Calculated properties

formula  symmetry  theory  remark  result  experiment
sodium aluminum titanium oxide NaAl5Ti2O12  Pbam, No. 55  r2SCAN  -  volume 10.2 Å³/atom  volume 10.28 Å³/atom (diffraction)
Au2S3O12  P-42c, No. 112  r2SCAN+rVV10  -  theoretical least direct gap 1.77 eV  -
sodium tantalum telluride NaTaTe2  P63/mmc, No. 194  derived from a calculation of effective masses (r2SCAN on HSE06+D3's structure, without spin-orbit coupling)  -  contrast between the electrons' and the holes' directions in r2SCAN 16.8  -
Na-Ac-Rh compound NaAcRh4  F-43m, No. 216  r2SCAN  -  formation energy -0.25 eV/atom  -
KHBr2  Pnma, No. 62  r2SCAN+rVV10  -  formation energy -1.12 eV/atom  -
SnBrF  P21  HSE06  -  theoretical least direct gap 3.71 eV  -
P2Se2S  P1, No. 1  r2SCAN+D4  without LO-TO splitting  highest zone-center phonon frequency 466 cm-1  -
BeLi2SbH  P3m1, No. 156  a calculation of effective masses (r2SCAN on HSE06's structure, without spin-orbit coupling)  -  mean hole mass in r2SCAN 0.34 mₑ; density-of-states mass of the electrons 0.80 mₑ; electron mass in the lightest direction 0.48 mₑ; electron mass in the heaviest direction 0.57 mₑ; electrons' distance to the next band at their edge 3.88 eV; density-of-states mass of the holes 1.17 mₑ  -
ytterbium ruthenium phosphide YbRu2P2  I4/mmm, No. 139  PBEsol  -  phonon-limited resistivity at 300 K along the best direction 7.05 μΩ cm; ratio of the highest to the lowest resistivity by direction 1.99; phonon-limited resistivity at 77 K by Ziman's formula 1.30 μΩ cm; rise of the phonon-limited resistivity with temperature at 300 K 0.39 % per K; Drude lifetime of the electrons at 300 K 30.5 fs; plasma energy in PBEsol 3.90 eV  -
barium iodate  Cm, No. 8  PBEsol, on the structure from optB86b-vdW, of the electrons alone  -  refractive index in PBEsol 1.944; birefringence in PBEsol 0.167  -
β2-ThNa2F6  -  crystal optics for second-harmonic generation (r2SCAN's bands, shifted to HSE06's gap)  -  shortest phase-matched harmonic 229 nm; birefringence at 1064 nm 0.043  -
Cs6WO6  R-3  r2SCAN  -  net magnetic moment 0.00 μB/atom  -